compound	symmetry	case	theory	remark	result	experiment
monoclinic NaFeGe2O6	C2/c, no. 15	-	HSE06 hybrid DFT	not the ground state	calculated band gap Eg 3.97 eV	-
B-Ta2O5	C2/c, no. 15	-	DFT (PBEsol)	-	calculated minimum direct energy gap 3.290 eV	Ta2O5 (Amm2): band gap = 4.0 eV (powder, diffuse reflectance)
trigonal InGa5Sb6	P3m1, no. 156	neutral In on the Ga site (site 1 of 5), 48-atom simulation cell, with respect to the elemental phases	r2SCAN+D3(BJ)-ATM+SOC	doubtful: it includes the strain energy of another functional's geometry	formation energy E_f 0.03 eV	-
orthorhombic Pd3S	Cmcm, no. 63	Ag-on-Pd substitution (9-fold site), 1 out of 24	r2SCAN meta-GGA	-	substitution energy 0.25 eV	-
Ta3WRu2	-	(101) film, about 9 Å thick ({310} on the underlying cubic axes), with Pt for the outermost Ru	r2SCAN meta-GGA	-	work function φ 4.63 eV	-
CdZn3S2Se2	Amm2	As substituting for S (next to 2 Cd and 2 Zn), 12.5% As	HSE06 hybrid DFT	doubtful: the run may have ended in a false, metastable or unconverged electronic or spin state	calculated width of the largest electronic gap close to EF 1.601 eV; net spin magnetic moment per cell 0.000 μ_B; largest local spin magnetic moment μ_spin 0.000 μ_B	-
cubic Ti3Ga2O	P4132, no. 213	Pb-on-Ga substitution, 1 out of 8	OFR2	doubtful: it includes the strain energy of another functional's geometry	substitution energy 2.13 eV	-
Ca2RuRhO6	C2/m	-	DFT (PBEsol)	-	shortest interatomic distance 1.907 angstrom	-
monoclinic HfZrSn2S8	C2/m, no. 12	neutral S monovacancy (next to 2 Sn and 1 Zr), calculated in a cell of 24 atoms	HSE06 hybrid DFT	-	calculated width of the largest electronic gap close to EF 0.445 eV; calculated ε(lowest unoccupied) − ε(highest occupied) 0.000 eV	-
monoclinic Ca2Ir2InSn3	Cm, no. 8	(010) surface plane, film thickness 8.7 Å	HSE12s	-	average DOS within approximately ±0.2 eV of the Fermi level 0.459 states/eV per atom	-
trigonal In2Ga2AsSb3	P3m1, no. 156	(11-20) surface plane, film thickness 4.4 Å	r2SCAN meta-GGA	-	ionization energy 5.37 eV	-
Ca4H7F	P-43m	-	RPA@r2SCAN	-	ΔEf -1.06 eV atom⁻¹	-
orthorhombic LaPd2Hg2	Fmmm, no. 69	-	r2SCAN+SOC	-	average DOS within approximately ±0.4 eV of the Fermi level 0.523 states/eV per atom	-
trigonal ZrTi2Sn2S10	P3m1, no. 156	-	r2SCAN+D3(BJ)	-	calculated width of the largest electronic gap close to EF 0.677 eV; calculated ε(lowest unoccupied) − ε(highest occupied) 0.677 eV	-
orthorhombic In6NP5	Pmm2, no. 25	-	HSE06 hybrid DFT	-	calculated width of the largest electronic gap close to EF 0.372 eV; calculated ε(lowest unoccupied) − ε(highest occupied) 0.372 eV	-
HfZrS2Te2	Cm	sheet, 2 layers	r2SCAN+D3(BJ)	-	cleavage energy Ecl 0.35 J/m^2	-
wurtzite CdO	-	(11-20) surface plane, film thickness 7.2 Å	r2SCAN meta-GGA	-	ionization energy 6.14 eV	-
rhombohedral LuY2FeCo8	R3m, no. 160	-	SevenNet-0 (machine-learned potential)	-	ΔEf -0.21 eV atom⁻¹	-
tetragonal BeP2	P41212, no. 92	(001) surface plane, film thickness 8.5 Å	HSEsol	-	calculated band gap Eg 1.95 eV	-
monoclinic SnBiSbTe4	P2/m, no. 10	two-dimensional (2D) nanosheet, layer count 2	LAK	-	calculated minimum direct energy gap 0.718 eV	-
monoclinic NbWMoSe6	Cm, no. 8	As-on-Se substitution (site 3 of 6), 1 out of 18	rev-vdW-DF2	doubtful: it includes the strain energy of another functional's geometry	substitution energy 1.47 eV	-
PdAg15	P-6m2	neutral Ag interstitial, 32-atom cell	DFT-LDA	-	average DOS within approximately ±0.4 eV of the Fermi level 0.288 states/eV per atom	-
cubic GdCu4In	F-43m, no. 216	Ca-on-Gd substitution, 1 out of 4	DFT (PBEsol)	-	R at 589 nm 72.34 %; real refractive index (589 nm) 2.918; extinction coefficient k at 589 nm 5.181; real refractive index (193 nm) 0.912; extinction coefficient k at 193 nm 2.040	-
trigonal Mo2Zn	P-3m1, no. 164	(10-10) surface plane, film thickness 11.5 Å	DFT (PBEsol)	-	work function φ 4.00 eV	-
rhombohedral Cd7Se2Te5	R3m, no. 160	Zn-on-Cd substitution (site 4 of 7), 1 out of 21	AM05	doubtful: it includes the strain energy of another functional's geometry	substitution energy 0.32 eV	-
Cu2ZrS3	-	I substituting for S (next to 2 Cu and 2 Zr) in a sheet, 1 in 18	HSE06 hybrid DFT	-	calculated width of the largest electronic gap close to EF 1.154 eV; calculated ε(lowest unoccupied) − ε(highest occupied) 0.000 eV	-
BaSrPo2	P4/mmm	-	PBEsol+D3	-	volume per atom 40.5 A^3/atom	-
hexagonal La2NiCuGe2	P-6m2, no. 187	(11-20) surface plane, film thickness 6.2 Å	DFT (PBEsol)	-	average DOS within approximately ±0.2 eV of the Fermi level 0.869 states/eV per atom	-
cubic TaMo2	Fd-3m, no. 227	-	r2SCAN meta-GGA	-	ρ 12.18 g/cm3; average nearest-neighbor distance 2.770 angstrom; unit-cell parameter a 7.408 angstrom; avg. distance from Mo to its 6 NNs 2.619 angstrom	-
ScZrPtPd	-	(110)-oriented slab, approx. thickness 9 Å, Ag instead of the outermost Pd	DFT (PBEsol)	-	average DOS within approximately ±0.2 eV of the Fermi level 0.937 states/eV per atom	-
bcc Au	-	-	HSE06 hybrid DFT	-	average DOS within approximately ±0.4 eV of the Fermi level 0.232 states/eV per atom	-
vacancy-ordered double perovskite Rb2TiBr6	-	-	vdW-DF	-	arithmetic mean of the Voigt and Reuss shear moduli 6.32 GPa; VRH-averaged elastic modulus E 16.32 GPa; C11 18.16 GPa; C12 10.52 GPa; C44 8.85 GPa; Voigt-Reuss-Hill Poisson ratio ν_VRH 0.292	-